1. HfMo$_{3}$N$_{4}$ (No. 12), -3% uniaxial strain along [001], other dimensions held: vdW-DF-cx D(E) averaged from about 0.2 eV below to about 0.2 eV above E$_{F}$ 0.347 states/eV per atom
2. cubic nickel oxide, +0.8% biaxial strain in the (001) plane: PBEsol (remark: not the ground state) D(E) averaged from about 0.2 eV below to about 0.2 eV above E$_{F}$ 0.883 states/eV per atom, average electron speed at the Fermi level 3.598 10⁵ m/s, near-E$_{F}$ spin polarization -20.75 %, maximum spin magnetic moment on a single atom 0.950 μB [observed: unstrained NiO (Fm-3m): ordered moment = 2 μB (for Ni, bulk)]
3. UIr$_{2}$Si$_{2}$ (No. 129): PBEsol (remark: not the ground state) D(E) averaged from about 0.2 eV below to about 0.2 eV above E$_{F}$ 1.544 states/eV per atom, near-E$_{F}$ spin polarization 69.30 %, maximum spin magnetic moment on a single atom 1.113 μB [observed: ordered moment = 0.1 μB (for U, neutron diffraction)]
4. SrMoS$_{3}$ (No. 221), at 6 GPa: WC D(E) averaged from about 0.2 eV below to about 0.2 eV above E$_{F}$ 0.466 states/eV per atom
5. Ca$_{4}$Ni$_{4}$AlCd (No. 47): PBEsol (remark: doubtful) D(E) averaged from about 0.2 eV below to about 0.2 eV above E$_{F}$ 0.496 states/eV per atom
6. SrRu$_{2}$Ga$_{5}$ (No. 71): HISS D(E) averaged from about 0.2 eV below to about 0.2 eV above E$_{F}$ 0.396 states/eV per atom
7. CrAsS$_{4}$ (No. 12), started as C2/m (form 2): LDA D(E) averaged from about 0.2 eV below to about 0.2 eV above E$_{F}$ 0.588 states/eV per atom, near-E$_{F}$ spin polarization 42.20 %, maximum spin magnetic moment on a single atom 2.183 μB
8. IrSi (Pmmn): r²SCAN D(E) averaged from about 0.2 eV below to about 0.2 eV above E$_{F}$ 0.408 states/eV per atom, average electron speed at the Fermi level 5.616 10⁵ m/s
9. Ta$_{2}$Ir$_{5}$Co (No. 38), -1% biaxial strain in the (001) plane: r²SCAN D(E) averaged from about 0.2 eV below to about 0.2 eV above E$_{F}$ 0.439 states/eV per atom, total energy per atom referenced to zero strain 6.335 meV atom⁻¹, mean biaxial stress (tension positive) -7.013 GPa
10. FeCo$_{4}$Ga$_{5}$ (No. 123): LDA D(E) averaged from about 0.2 eV below to about 0.2 eV above E$_{F}$ 0.775 states/eV per atom, near-E$_{F}$ spin polarization -28.08 %, maximum spin magnetic moment on a single atom 1.619 μB
11. CdY$_{2}$GaO (No. 123): r²SCAN D(E) averaged from about 0.2 eV below to about 0.2 eV above E$_{F}$ 0.438 states/eV per atom
12. FeSi (iron monosilicide) (No. 14): r²SCAN D(E) averaged from about 0.2 eV below to about 0.2 eV above E$_{F}$ 0.493 states/eV per atom, near-E$_{F}$ spin polarization -80.42 %, maximum spin magnetic moment on a single atom 1.119 μB
13. Ru (R-3m): r²SCAN D(E) averaged from about 0.2 eV below to about 0.2 eV above E$_{F}$ 0.842 states/eV per atom, average electron speed at the Fermi level 5.577 10⁵ m/s
14. MnRu$_{3}$Ga$_{4}$ (No. 123): r²SCAN D(E) averaged from about 0.2 eV below to about 0.2 eV above E$_{F}$ 0.619 states/eV per atom, near-E$_{F}$ spin polarization 1.00 %, maximum spin magnetic moment on a single atom 3.047 μB
15. MnIr2Ge (Fm-3m), on the lattice of ZnIr2Ge: r²SCAN D(E) averaged from about 0.2 eV below to about 0.2 eV above E$_{F}$ 0.297 states/eV per atom, average electron speed at the Fermi level 5.222 10⁵ m/s, near-E$_{F}$ spin polarization 96.46 %, maximum spin magnetic moment on a single atom 3.726 μB
16. CrPt$_{7}$ (No. 139), +1.5% uniaxial strain along [001]: PBEsol D(E) averaged from about 0.2 eV below to about 0.2 eV above E$_{F}$ 1.359 states/eV per atom, near-E$_{F}$ spin polarization 33.88 %, maximum spin magnetic moment on a single atom 2.427 μB, tension-positive uniaxial stress 3.329 GPa